Q: What does LDA give for NbMo2 (space group Fmmm) (remark: without LO-TO splitting)?
A: The highest phonon wavenumber at q = 0 (without LO–TO splitting) is 241 cm^-1.

Task: estimate the rVV10 result for HfZrTiSe6 (space group P312) (at 1 GPa).
Answer: computed VBM–CBM gap 0.0 eV

Q: What does SCAN+rVV10 give for HfZrSe10 (space group Amm2)?
A: The V/N is 26 Å3/atom.

Task: estimate the r2SCAN result for α-Li₂O (+2.4% biaxial strain in the (110) plane).
Answer: ρ_calc 1.998 g/cm^3, mean nearest-neighbour distance 1.983 angstrom, minimum first-shell coordination distance d_min of Li 1.983 angstrom, longest Li bond length in the first coordination shell 2.028 angstrom and εzz (z normal to the (110) plane) -0.957 %
When unstrained Li2O (Fm-3m) is measured, the density is 2.013 g/cm³ (given as specific gravity).

Task: estimate the PBEsol result for Ti3AgGa2 (space group P4/mmm).
Answer: lowest ω_opt(Γ) (< 0 if imaginary) 91.19 cm^-1

Task: estimate the r2SCAN result for orthorhombic TiV₂Ga₃ (space group Cmmm).
Answer: near-Fermi-level density of states (DOS, window half-width ≈ 0.2 eV) 0.484 states/eV per atom

Task: estimate the optB88-vdW result for orthorhombic MgNi₅ (space group Cmmm).
Answer: magnetic moment per atom 0.3 μB per atom

Q: What does r2SCAN give for orthorhombic LaCuAl₂Ga (space group Fmm2)?
A: The V/N is 19 Å3/atom.

Task: estimate the PBEsol result for rhombohedral NaFeS₃ (space group R-3) (+2% biaxial strain in the (0001) plane, other dimensions held) (remark: without LO-TO splitting).
Answer: highest phonon wavenumber at q = 0 (without LO–TO splitting) 414 cm^-1

Task: estimate the PBEsol result for tetragonal Sc₂NiAl (space group P4/mmm).
Answer: Debye temperature ΘD from the average sound velocity 420.2 K

Q: What does PBEsol give for monoclinic MoGeO₂ (space group C2/m) (-1% biaxial strain in the (010) plane) (remark: doubtful; without LO-TO splitting)?
A: The highest phonon wavenumber at q = 0 (without LO–TO splitting) is 604 cm^-1.

Q: What does PBEsol give for CuPt-ordered In₂PAs?
A: The computed VBM–CBM gap is 0.0 eV.

Q: What does SevenNet-0 (machine-learned potential) give for rhombohedral NaGaO₂ (space group R-3m)?
A: The V/N is 13 Å3/atom.
Experiment gives NaGaO2 (Pna21) a volume of 13.12 Å³/atom (diffraction).

Task: estimate the PBEsol result for hexagonal PtCu₃ (space group P6₃/mmc).
Answer: V/N 12 Å3/atom

Q: What does PBEsol give for Rb4HCl3 (space group Cmmm) (remark: doubtful)?
A: The hole effective mass mh* harmonically averaged over directions is 4.481 mₑ.

Task: estimate the HSE06 result for tetragonal Sr₂FeO₂F₂ (space group I4/mmm) (-1.2% uniaxial strain along [110]).
Answer: V/N 15 Å3/atom

Q: What does RPA@r²SCAN give for CsCl-type AuMg?
A: The formation energy per atom is -0.6 eV per atom.

Task: estimate the r²SCAN+rVV10 result for tetragonal TiTaNbAl₅ (space group P4/mmm).
Answer: near-Fermi-level density of states (DOS, window half-width ≈ 0.2 eV) 0.310 states/eV per atom

Task: estimate the PBEsol result for Sc2InF7 (space group Cmmm).
Answer: V/N 14 Å3/atom

Q: What does PET-OMat-S (machine-learned potential) give for B20 PdAl?
A: The V/N is 15 Å3/atom.

Task: estimate the r2SCAN result for monoclinic Mg₂SiGeN₄ (space group Pc).
Answer: V/N 11 Å3/atom

Task: estimate the MACE-MPA-0 (machine-learned potential) result for Sc3NbO (space group Pm-3m).
Answer: lowest ω_opt(Γ) (< 0 if imaginary) 38.89 cm^-1

Q: What does BLYP give for tetragonal K₂CdSnS₄ (space group I-42m) (+0.5% biaxial strain in the (110) plane)?
A: The computed VBM–CBM gap is 2.2 eV.
In experiments on unstrained K2CdSnS4 (monoclinic), the band gap is 2.2 eV.

Task: estimate the r2SCAN result for tetragonal ZrNbSe₄ (space group I-4m2) (-0.5% uniaxial strain along [001]).
Answer: V/N 24 Å3/atom